First-principles data

- FeBN₂ (P3̄m1, no. 164): rev-vdW-DF2 density of states N(E) averaged over approximately EF ± 0.2 eV 0.410 states/eV per atom
- SiIn (I4̄m2, no. 119): GGA-PBE density of states N(E) averaged over approximately EF ± 0.2 eV 0.507 states/eV per atom, ⟨vF⟩ 9.975 10⁵ m/s
- AlB2-type CrB₂, at p = 8 GPa: r²SCAN density of states N(E) averaged over approximately EF ± 0.2 eV 0.394 states/eV per atom, ⟨vF⟩ 3.407 10⁵ m/s, DOS spin polarization near EF 65.71 %, maximum site-projected spin moment 2.093 μ_B [measured: CrB2 (hexagonal C32 (AlB2-type), P6/mmm) at ambient pressure: ordered moment = 0.5 μB (single crystal, for Cr, neutron scattering)]
- ReSSe (P6₃mc, no. 186): PBE+D3(BJ) density of states N(E) averaged over approximately EF ± 0.2 eV 0.731 states/eV per atom, Voigt–Reuss–Hill shear modulus 33.41 GPa, Hill-averaged Young's modulus 83.46 GPa, elastic stiffness coefficient c11 141.9 GPa, elastic stiffness coefficient c12 9.91 GPa, elastic stiffness coefficient c13 36.92 GPa
- ThRh₂ (P6₃/mmc, no. 194), at p = 3 GPa: r2SCAN+SOC density of states N(E) averaged over approximately EF ± 0.2 eV 0.243 states/eV per atom
- cubic perovskite BaRuO3 (Pm-3m), at 2 GPa: GGA-PBE density of states N(E) averaged over approximately EF ± 0.2 eV 0.601 states/eV per atom, DOS spin polarization near EF 1.12 %, maximum site-projected spin moment 0.825 μ_B
- TiSi (Cmmm, no. 65), relaxed from Cmmm: GGA-PBE density of states N(E) averaged over approximately EF ± 0.2 eV 0.564 states/eV per atom
- ThAu₂ (P6/mmm, no. 191), at p = 3 GPa: LDA+U density of states N(E) averaged over approximately EF ± 0.2 eV 0.605 states/eV per atom
- ErHgSn (F4̄3m, no. 216): WC density of states N(E) averaged over approximately EF ± 0.2 eV 6.114 states/eV per atom, ⟨vF⟩ 0.299 10⁵ m/s, DOS spin polarization near EF -96.53 %, maximum site-projected spin moment 2.300 μ_B
- Heusler YAu2In (Fm-3m): r²SCAN density of states N(E) averaged over approximately EF ± 0.2 eV 0.391 states/eV per atom, ⟨vF⟩ 8.876 10⁵ m/s
- InGa2Bi3 (P3m1), +2.25% biaxial strain in the (10-10) plane: GGA-PBEsol density of states N(E) averaged over approximately EF ± 0.2 eV 0.155 states/eV per atom
- PbSi₂CGe₂ (P3m1, no. 156): GGA-PBEsol density of states N(E) averaged over approximately EF ± 0.2 eV 0.286 states/eV per atom
- Ru₄Ir (Cm, no. 8), +3% strain applied along the [010] axis: GGA-PBE density of states N(E) averaged over approximately EF ± 0.2 eV 0.801 states/eV per atom
- AuAg2Cd (Fm-3m): GGA-PBEsol density of states N(E) averaged over approximately EF ± 0.2 eV 0.274 states/eV per atom, ⟨vF⟩ 13.58 10⁵ m/s, elastic stiffness coefficient c11 112.9 GPa, elastic stiffness coefficient c12 123.2 GPa, elastic stiffness coefficient c44 64.02 GPa
- B2 LuAu (Pm3̄m, no. 221), in the unit cell of YAu: DFT-LDA density of states N(E) averaged over approximately EF ± 0.2 eV 0.493 states/eV per atom, ⟨vF⟩ 6.960 10⁵ m/s
- Co₂RhAl₃ (P4/mmm, no. 123): GGA-PBEsol density of states N(E) averaged over approximately EF ± 0.2 eV 0.436 states/eV per atom, maximum site-projected spin moment 0.000 μ_B
- BaPbSn₂Se₆ (P4/mmm, no. 123): DFT-LDA density of states N(E) averaged over approximately EF ± 0.2 eV 0.424 states/eV per atom
- RhTe₂ (P3̄m1, no. 164), in the unit cell of CoTe₂: r2SCAN+rVV10 density of states N(E) averaged over approximately EF ± 0.2 eV 0.468 states/eV per atom, ⟨vF⟩ 7.299 10⁵ m/s
- Ni₆BSi₂ (P6̄2m, no. 189): DFT-LDA density of states N(E) averaged over approximately EF ± 0.2 eV 0.422 states/eV per atom
- SrZrFe4 (F-43m), spins ferromagnetic: GGA-PBEsol density of states N(E) averaged over approximately EF ± 0.2 eV 1.190 states/eV per atom, DOS spin polarization near EF -31.89 %, maximum site-projected spin moment 2.103 μ_B
- Ba₆ZrSnO₂ (P4/mmm, no. 123), +1% strain applied along the [001] axis: DFT-LDA density of states N(E) averaged over approximately EF ± 0.2 eV 1.155 states/eV per atom, strain energy 0.379 meV/atom, σ (uniaxial, tension positive) 0.515 GPa
- HfTa₄C₅ (R3̄m, no. 166), (0001) plane strained biaxially by +0.5%: GGA-PBE density of states N(E) averaged over approximately EF ± 0.2 eV 0.273 states/eV per atom
- Fe₂Pt₃Ni₃ (P4mm, no. 99), (001) plane strained biaxially by +1%: GGA-PBE density of states N(E) averaged over approximately EF ± 0.2 eV 0.848 states/eV per atom, DOS spin polarization near EF -53.19 %, maximum site-projected spin moment 3.156 μ_B
- InBP2 (P-6m2), on the lattice of GaBP2: r2SCAN+SOC density of states N(E) averaged over approximately EF ± 0.2 eV 0.085 states/eV per atom
- TiWCP (P6̄m2, no. 187): optB86b-vdW density of states N(E) averaged over approximately EF ± 0.2 eV 0.412 states/eV per atom
- Si₃CSn₂ (P3m1, no. 156): GGA-PBEsol density of states N(E) averaged over approximately EF ± 0.2 eV 0.152 states/eV per atom
- bcc Na: GGA-PBE density of states N(E) averaged over approximately EF ± 0.2 eV 0.468 states/eV per atom, ⟨vF⟩ 10.51 10⁵ m/s, intraband plasma frequency ωp (isotropic average) 5.978 eV, orientationally averaged ρλ figure of merit 14.18 10⁻¹⁶ Ω m² [measured: plasma energy = 5.7 eV (by fitting optical data)]
- Ir2Si (P63/mmc): GGA-PBE density of states N(E) averaged over approximately EF ± 0.2 eV 0.499 states/eV per atom
- Hg4TeSeS2 (Fmm2): GGA-PBEsol density of states N(E) averaged over approximately EF ± 0.2 eV 0.468 states/eV per atom
- NbW2Si6 (Fmmm), +2% uniaxial strain along [001]: DFT-LDA density of states N(E) averaged over approximately EF ± 0.2 eV 0.275 states/eV per atom
- Mg₃Sb₂As₂P₂ (Cmm2, no. 35): revTPSS density of states N(E) averaged over approximately EF ± 0.2 eV 0.250 states/eV per atom
- ZrTaSiN (R3m, no. 160), in the unit cell of ZrVSiN: r²SCAN density of states N(E) averaged over approximately EF ± 0.2 eV 0.434 states/eV per atom, ⟨vF⟩ 4.700 10⁵ m/s